Simulation summary

Formula	Symmetry	System	Theory	Remark	Result	observed
tetragonal HfMoC₂	#123	-	PBE	-	density of states within about 0.2 eV of the Fermi level 0.397 states/eV per atom; mean Fermi velocity 6.711 10⁵ m/s	-
BaAl2ZrO6	P4/mmm	-	rigid-ion Morse (force field)	-	elastic constant C11 229.9 GPa; elastic constant C12 232.1 GPa; elastic constant C13 137.8 GPa; elastic constant C33 315.4 GPa; elastic constant C44 106.5 GPa	-
LiCrTiO4	Imma	+1.6% biaxial strain in the (010) plane	MACE-MPA-0 (machine-learned potential)	-	volume 11 Å³/atom	-
tetragonal MgNbC₂	#123	-	MACE-MPA-0 (machine-learned potential)	without LO-TO splitting	top optical phonon 505 cm-1	-
tetragonal Pb₂SnTiO₆	#107	-	HSE06	-	calculated band gap 3.3 eV	-
tetragonal BaTiGe	#129	-1.6% (001) biaxial strain	r2SCAN	-	density of states within about 0.2 eV of the Fermi level 1.238 states/eV per atom; energy relative to the unstrained cell 4.652 meV/atom; mean in-plane stress, positive in tension -1.322 GPa	-
trigonal ordered In₀.₅Ga₀.₅N	#156	-	PBEsol	-	elastic constant C33 308.0 GPa; elastic constant C44 58.24 GPa; Poisson's ratio (Hill average) 0.302; Vickers hardness (empirical estimate) 10.64 GPa; longitudinal speed of sound in a polycrystal 6.143 km/s; transverse speed of sound in a polycrystal 3.270 km/s	-
cubic barium metatitanate	-	initial space group: Pm-3m	r2SCAN	doubtful: it includes the strain energy of another functional's geometry	energy relative to the P4mm structure 6.16 meV/atom	-
tetragonal CsBiTi₂O₆	#123	-	SCAN	-	mean electron mass 0.83 m_e	-
β-disodium disulfide	#194	-	SCAN	-	calculated band gap 1.7 eV	-
orthorhombic stannous selenide	#62	sheared by +2.4% between the [001] and [100] axes	r²SCAN+rVV10	-	energy relative to the unstrained cell 0.944 meV/atom; shear stress 0.463 GPa	-
aluminium arsenide	-	+0.75% (001) biaxial strain	GFN1-xTB (tight binding)	-	volume 22 Å³/atom	unstrained AlAs (F-43m): volume 22.67 Å³/atom (diffraction)
rhombohedral vanadium(II) oxide	#166	-	PBE+U	-	largest spin moment on one atom 2.501 μB	-
trigonal Rh₃Si₂	#164	-2% (0001) biaxial strain	LAK	-	volume 14 Å³/atom	-
orthorhombic TiWSi₄	#65	-	r2SCAN	-	density of states within about 0.2 eV of the Fermi level 0.342 states/eV per atom	-
hexagonal Be₅Hf	#191	sheared by +3% between the [1-100] and [0001] axes	LDA	-	density of states within about 0.2 eV of the Fermi level 0.227 states/eV per atom; energy relative to the unstrained cell 4.765 meV/atom; shear stress 5.245 GPa	-